formula & symmetry & case & theory & remark & result & experiment \\
\hline
orthorhombic LuFeO3 & Pnma & - & DFT-r2SCAN & - & magnetic moment per atom 0.00 μB/atom & saturation moment per atom = 0.0108 μB (orthoferrite, in a saturating field, weak ferromagnetic moment of canted antiferromagnet) \\
V2TiC2 & #166 & - & DFT-r2SCAN & - & G-modulus 140 GPa; elastic modulus 351 GPa & - \\
CaTi4Ge3O12 & R-3 & - & DFT-r2SCAN & - & ΔE_f -2.66 eV/atom & - \\
Au17CoZr36C18 & #38 & - & DFT-r2SCAN & - & density ρ 9.40 g/cm3; energy above the convex hull of competing phases 90 meV/atom; cohesive energy E_c 6.36 eV/atom; total density of states (TDOS) at E_F 0.83 per eV per atom & - \\
HfGe2 & Cmcm & interstitial H & DFT-r2SCAN & - & net cell magnetic moment change ΔM for one added H atom 0.00 μB & - \\
Ti2Ir3 & I4/mmm & - & DFT-r2SCAN & - & density ρ 15.04 g/cm3; energy above the convex hull of competing phases 185 meV/atom; cohesive energy E_c 6.85 eV/atom; total density of states (TDOS) at E_F 0.49 per eV per atom & - \\
SnBe2SiAs4 & #7 & (100) slab & DFT-r2SCAN & - & surface energy per unit area 0.79 J/m2 & - \\
Nb3BaO6 & #71 & - & DFT-r2SCAN & the magnetic order is undecided & magnetic moment per atom 0.04 μB/atom & - \\
Zn6Pd4Rh4Te & #99 & (001) slab & DFT-r2SCAN & on the Pd side of (001), with the saddle 0.30 eV below the gas & dissociative adsorption barrier of gas-phase H2 (r2SCAN) 0 eV & - \\
AgBO2 (silver metaborate) & #9 & - & DFT-r2SCAN & - & ΔE_f -1.61 eV/atom & - \\
ordered Hf0.75Ti0.25 & #187 & - & DFT-r2SCAN & - & density ρ 11.48 g/cm3; energy above the convex hull of competing phases 45 meV/atom; cohesive energy E_c 5.95 eV/atom; total density of states (TDOS) at E_F 0.67 per eV per atom & - \\
B4As2O9 & #143 & - & r²SCAN+rVV10 & - & energy gain upon hole self-trapping 0.70 eV; depth of the hole polaron level 1.98 eV & - \\
smithsonite (ZnCO3) & R-3c & - & DFT-r2SCAN & - & B_0 136 GPa & bulk modulus = 124 GPa (compression equation of state) \\
IrMg & #221 & (210) slab & r²SCAN+rVV10 & - & surface energy per unit area 2.20 J/m2 & - \\
tri-alpha-PbO2-type zinc tantalate & - & (130) slab & DFT-r2SCAN & - & surface energy per unit area 1.21 J/m2 & - \\
Co3FeTi2 & #166 & - & DFT-r2SCAN & - & B_0 164 GPa & - \\